Calculated properties

We ran DD-r2SCANH with spin-orbit coupling on Li5CuO3 [Cmme] and found that its calculated bandgap energy is 4.53 eV.

We ran GGA-PBE on TiNi4Zn3 [Im-3m] and found that its calculated bandgap energy is 0.00 eV.

When monoclinic PbSCl [C2/m] is calculated with HSE06, the calculated bandgap energy is 2.15 eV.

We ran G0W0 with spin-orbit coupling on monoclinic CsCd₂Se₃ [C2] and found that its calculated bandgap energy is 2.60 eV.

When orthorhombic ScTeI [Pmmn] is calculated with HSE06, the calculated bandgap energy is 1.40 eV.

We ran r²SCAN on orthorhombic NaGd(CO₃)₂ [Pmc2₁] and found that its calculated bandgap energy is 3.84 eV.

We ran r2SCAN+U on rhombohedral NiFe₃O₆ [R3] and found that its calculated bandgap energy is 0.00 eV.

We ran r2SCAN+U on monoclinic Na₃Ni₂O₅ [P2₁/m] and found that its calculated bandgap energy is 0.00 eV.

When cubic CaYCdIn [F-43m] is calculated with r²SCAN, the calculated bandgap energy is 0.00 eV.

When orthorhombic HBO [Pca2₁] is calculated with r²SCAN, the calculated bandgap energy is 7.27 eV.

When hexagonal LiNi₂CuB₂ [P6₂22] is calculated with GGA-PBEsol, the calculated bandgap energy is 0.00 eV.

When ScAlN2 [R-3m] is calculated with HSE06, the calculated bandgap energy is 1.90 eV.

When orthorhombic Cs₄Ag₂Te₃ [Cmcm] is calculated with HSE06, the calculated bandgap energy is 2.19 eV.

When Fe2TeF4 [I4/mmm] is calculated with r2SCAN+U, the calculated bandgap energy is 1.44 eV.

We ran HSE06 on orthorhombic Tl₂CaF₄ [Pbam] and found that its calculated bandgap energy is 3.30 eV.

When rhombohedral Ge₂H₃Cl₂ [R3] is calculated with r2SCAN+D4, the calculated bandgap energy is 3.46 eV.

When rhombohedral MgInGaO₄ [R3m] is calculated with r²SCAN, the calculated bandgap energy is 2.76 eV.

When tetragonal Cs₂KCrCl₅ [I4/mcm] is calculated with GGA-PBE, the calculated bandgap energy is 0.83 eV.

When orthorhombic Cs₂NbClF₆ [Fmm2] is calculated with HSE06, the calculated bandgap energy is 4.87 eV.

We ran r2SCAN+rVV10 on orthorhombic mercury monochloride [Immm] and found that its calculated bandgap energy is 2.66 eV. Measurements on HgCl (I4/mmm) find a band gap of 3.5 eV.

We ran an optimally tuned hybrid on orthorhombic magnesium silicon nitride [Pna2₁] and found that its calculated bandgap energy is 6.39 eV. Measurements on it find a band gap of 5.6 eV (wurtzite-type superstructure, orthorhombic, powder, X-ray absorption and emission spectroscopy).

We ran r2SCAN+rVV10 on orthorhombic CsLu₅Se₈ [Immm] and found that its calculated bandgap energy is 1.73 eV.

When tetragonal elemental silicon [P4₁2₁2] is calculated with HSE06, the calculated bandgap energy is 1.81 eV. When Si (diamond cubic, Fd-3m) is measured, the band gap is 1.12 eV (300 K, absorptance spectroscopy with Tauc analysis).

We ran GGA-PBE on orthorhombic La₄Pt₃As₂Te₂ [Imm2] and found that its calculated bandgap energy is 0.00 eV.